| formula | symmetry | case | functional | remark | highest Γ-point phonon frequency [cm^-1] | experimental value |
|---|---|---|---|---|---|---|
| PdWNbZr | Immm, No. 71 | -1% uniaxial strain along [010] | GGA-PBEsol | without LO-TO splitting | 253 | - |
| GaB3Sb2As2 | Cm, No. 8 | - | PET-OMAD-S (machine-learned potential) | without LO-TO splitting | 626 | - |
| η-Ti3N2 | - | - | r²SCAN | without LO-TO splitting | 556 | - |
| CdSe | R3m, No. 160 | - | r²SCAN | without LO-TO splitting | 198 | - |
| InAlP2 | I-42d | -3% biaxial strain in the (001) plane | GFN1-xTB (tight binding) | without LO-TO splitting | 429 | - |
| Hg3Cd2Se5 | R3m, No. 160 | - | r²SCAN | without LO-TO splitting | 188 | - |
| Si3C2 | Cm | +0.8% biaxial strain in the (001) plane | MEAM (force field) | doubtful: it relaxed to a cell whose proportions differ from the given one's by over 8%; without LO-TO splitting | 1244 | - |
| ZrHfCa2SbP3 | Pm, No. 6 | -1% biaxial strain in the (001) plane | GGA-PBEsol | without LO-TO splitting | 325 | - |
| hexagonal GaTe | P6_3/mmc, No. 194 | +2.4% uniaxial strain along [1-100] | LDA | without LO-TO splitting | 291 | GaTe (P63/mmc): highest zone-centre phonon 287.3 cm⁻¹ (film, 9 nm, Raman) |
| PbFe2Sr3O9 | P-3m1, No. 164 | - | r²SCAN | without LO-TO splitting | 727 | - |
| HgSb2S2Cl2 | C2/m, No. 12 | on the lattice of HgSb2Se2Cl2 | r²SCAN | without LO-TO splitting | 313 | - |
| Al4Se3S | Cm | - | PET-OMAD-S+D3(BJ) (machine-learned potential) | without LO-TO splitting | 467 | - |
| AlPd2Ta | P4/mmm, No. 123 | +1% biaxial strain in the (001) plane | PET-OMat-S (machine-learned potential) | without LO-TO splitting | 282 | - |
| SnHgCu2SeTe3 | Cm, No. 8 | - | GGA-PBEsol | without LO-TO splitting | 201 | - |
| Au2NiSc3 | P4/mmm, No. 123 | - | GGA-PBEsol | without LO-TO splitting | 260 | - |
| BeMgCsF5 | P1, No. 1 | - | r²SCAN | without LO-TO splitting | 943 | - |